With r2SCAN+rVV10, we obtain for LiAlCl4 (Cmcm) an average volume per atom of 23 Å^3/atom. When LiAlCl4 (P21/c) is measured, the volume is 24.63 Å³/atom (diffraction).
With HSE06, we obtain for Li2CaSn (Fm-3m) an average volume per atom of 21 Å^3/atom.
Calculations on rhombohedral NbNaO$_{3}$ (R3c) with r2SCAN yield an energy gain from the polar distortion of 11.2 meV/atom and a polarization switching barrier of 11.2 meV/atom.
With r2SCAN, we obtain for B19 TiPd (Pmma) an E$_{f}$ of -0.6 eV/atom.
With at 0 K, r2SCAN, we obtain for monoclinic NaGeNbO$_{5}$ (Cc) a largest clamped electro-optic coefficient of 29.87 pm/V, a clamped n³r along the optimal direction of 245.1 pm/V and a max. n³r^S/ε (ε parallel to the field) of 10.58 pm/V.
Calculations on beta-Mg$_{3}$As$_{2}$ with r2SCAN+rVV10 yield a magnetic moment of 0.0 μB per atom.
With PBEsol, we obtain for cubic Sc$_{2}$H$_{3}$ (Pn$\bar{3}$m) a density ρ of 2.95 g/cm³ and a density of states at the Fermi level of 0.43 per eV per atom.
With r2SCAN+rVV10, we obtain for hexagonal BiSnRb (P6$_{3}$mc) a calculated lowest direct bandgap of 0.23 eV.
Calculations on Sr2MgTeO6 (I4/m) with r2SCAN yield an electron effective mass of 0.45 m_e.
With r2SCAN, we obtain for orthorhombic Lu$_{2}$SrS$_{4}$ (Pnma) a density ρ of 5.72 g/cm³, an energy above the lowest-energy combination of other phases of -49 meV/atom and a cohesive energy (E$_{coh}$) of 5.60 eV/atom. In experiments on it, the density is 5.84 g/cm³ (CaFe2O4 type, X-ray density).
Calculations on orthorhombic NH$_{4}$GaBr$_{4}$ (Pnma) with r2SCAN yield an E$_{f}$ of -0.8 eV/atom.
With r2SCAN, we obtain for hexagonal Ru$_{3}$YB$_{2}$ (P6/mmm) an E$_{f}$ of -0.5 eV/atom.
With PBEsol, we obtain for cubic Al$_{3}$Ga$_{4}$Ni$_{3}$ (Im$\bar{3}$m) a mean linear thermal expansion coefficient at room temperature (full QHA, PBEsol) of 12.8 10⁻⁶/K and a magnitude ratio of negative to positive mode contributions to the CTE at room temperature (PBEsol) of 3 %.
Calculations on 211 MAX phase SnLu$_{2}$C with r2SCAN+rVV10 yield a magnetic moment of 0.0 μB per atom.
With DD-RSH-CAM with spin-orbit coupling, we obtain for LiBaInAs2 (I-4m2) a calculated band gap of 0.9 eV.
Calculations on monoclinic BiAg$_{2}$Tl$_{3}$Te$_{4}$ (C2/m) with r2SCAN+rVV10 (remark: without LO-TO splitting) yield a highest Γ-point phonon frequency of 119 cm⁻¹.
Calculations on trigonal Mn$_{2}$CaAs$_{2}$ (P$\bar{3}$m1) with r2SCAN yield a hole effective mass in the heaviest direction of 1.41 m_e, a splitting between the top two valence bands at the VBM of 0.00 eV, a minimum energy separation to the next conduction band for states near the CBM of 0.83 eV and a closest approach in energy of the top valence band to the next lower band around the VBM of 0.00 eV.
With r2SCAN+rVV10, we obtain for Ra4PtSe3 (P4/mmm) a calculated lowest direct bandgap of 1.50 eV.
With r2SCAN, we obtain for tetragonal Nb$_{2}$Na$_{2}$O$_{5}$F$_{2}$ (I4$_{1}$md) a density ρ of 4.02 g/cm³, an energy above the lowest-energy combination of other phases of 16 meV/atom and a cohesive energy (E$_{coh}$) of 5.73 eV/atom.
With r2SCAN+D4, we obtain for alpha-GeS an E$_{f}$ of -0.3 eV/atom. Experimentally, it has a formation enthalpy of -69 kJ/mol (orthorhombic).
Calculations on hexagonal PtLaSi (P$\bar{6}$m2) with r2SCAN yield a bulk resistivity at room temperature of 50 μΩ·cm. Measurements on PtLaSi (I41md) find a resistivity of 230 μΩ cm (polycrystal, 300 K, four-probe a.c. bridge).
Calculations on monoclinic KBr$_{2}$ (C2/m) with HSE06 yield a calculated lowest direct bandgap of 3.28 eV.
Calculations on rhombohedral HfSeS (R3m) with r2SCAN+D4 yield a density ρ of 6.47 g/cm³ and an energy above the lowest-energy combination of other phases of 7 meV/atom.
With r2SCAN, for the best-conducting or the mean polarisation, we obtain for tetragonal Ta$_{10}$HfO$_{25}$ (P$\bar{4}$m2) (wavelength: 633, thickness: 10) a lowest plasmon energy (best-conducting or mean polarization) of 2.02 eV.